Simulation summary

[DFT (PBEsol)] Ga2Au2Sn (P3m1): volume = 21 Å³/atom
[SevenNet-l3i5 (machine-learned potential)] PtCo3Ga4 (#146): volume = 13 Å³/atom
[DFT (PBEsol)] alpha-Zn2V2O7 (C2/c), at 1.5 GPa: volume = 13 Å³/atom; vs measured: Zn2V2O7 (C2/m) at ambient pressure: volume = 12.71 Å³/atom (diffraction)
[DFT (PBEsol)] Fe2In3 (P-3m1), +2% biaxial strain in the (0001) plane: volume = 19 Å³/atom
[r2SCAN meta-GGA] VB3 (#166), -0.8% uniaxial strain along [1-100]: volume = 8 Å³/atom
[PET-OMat-S (machine-learned potential)] HfMnCoSn (F-43m): volume = 15 Å³/atom
[GFN1-xTB (tight binding)] SnGe7C2 (#119): volume = 20 Å³/atom
[r2SCAN meta-GGA] GeO2 (#12): volume = 22 Å³/atom; vs measured: GeO2 (P42/mnm): volume = 9.22 Å³/atom (diffraction)
[rVV10] C6H10N4O (#2), at 1 GPa (remark: doubtful: the cell isn't fully relaxed): volume = 9 Å³/atom; vs measured: C6H10N4O (P-1) at ambient pressure: volume = 10.34 Å³/atom (123 K, diffraction)
[rVV10] Ti2NbMoSe8 (#8), +1.5% biaxial strain in the (100) plane: volume = 23 Å³/atom
[r2SCAN meta-GGA] Ta2Ir5Co (#38), +1% biaxial strain in the (001) plane: volume = 15 Å³/atom
[r²SCAN+rVV10] B2PN (P-6m2), Pmm2 order with 0% unlike pairs: volume = 12 Å³/atom
[MACE-MPA-0 (machine-learned potential)] PtB (#141) (remark: doubtful: it relaxed to a cell whose proportions differ from the given one's by over 8%): volume = 11 Å³/atom; vs measured: PtB (P63/mmc): volume = 9.91 Å³/atom (diffraction)
[r2SCAN meta-GGA] Cu2CdGeTe4 (I-42m), -1.2% biaxial strain in the (001) plane: volume = 28 Å³/atom
[DFT (PBEsol)] Pb4N2Se (#63): volume = 22 Å³/atom
[rev-vdW-DF2] WHfS2Te2 (#164): volume = 22 Å³/atom
[r2SCAN meta-GGA] Ni5CuSb2 (#160), R3m order with 75% unlike pairs: volume = 13 Å³/atom
[r2SCAN meta-GGA] BaMgAg2As2O8 (P-3): volume = 14 Å³/atom
[DFT (PBEsol)] gamma′-Ni3Al (Pm-3m): volume = 11 Å³/atom
[GFN1-xTB (tight binding)] CSi5 (#21), +3% biaxial strain in the (010) plane: volume = 18 Å³/atom
[DFT (PBEsol)] Ba2PbTe3 (P-3m1), +2% biaxial strain in the (0001) plane: volume = 40 Å³/atom
[MS0] Cs4CdBi2Cl12 (R-3m): volume = 34 Å³/atom
[DFT (PBEsol)] InNbO4 (Cc): volume = 12 Å³/atom; vs measured: InNbO4 (P2/c): volume = 11.96 Å³/atom (diffraction)
[DFT (PBEsol)] LuBiAl2O6 (P4/mmm): volume = 10 Å³/atom
[DFT (PBEsol)] beta-ZrSi (#63), +2.25% uniaxial strain along [100]: volume = 17 Å³/atom; vs measured: unstrained ZrSi (Cmcm): volume = 17.49 Å³/atom (diffraction)
[r2SCAN meta-GGA] NbCoNiAl (#216) (remark: doubtful): volume = 13 Å³/atom
[DFT (PBEsol)] CaZrN2 (#166): volume = 13 Å³/atom
[HSE06 hybrid DFT] KMgAsO4 (#82): volume = 18 Å³/atom
[DFT (PBEsol)] Nb2WMo6 (C2/m): volume = 16 Å³/atom
[r2SCAN meta-GGA] Mg3La2O6 (#160): volume = 15 Å³/atom
[r2SCAN meta-GGA] AgZn2GaO4 (I-42m): volume = 13 Å³/atom
[DFT (PBEsol)] RhPt3 (#221): volume = 15 Å³/atom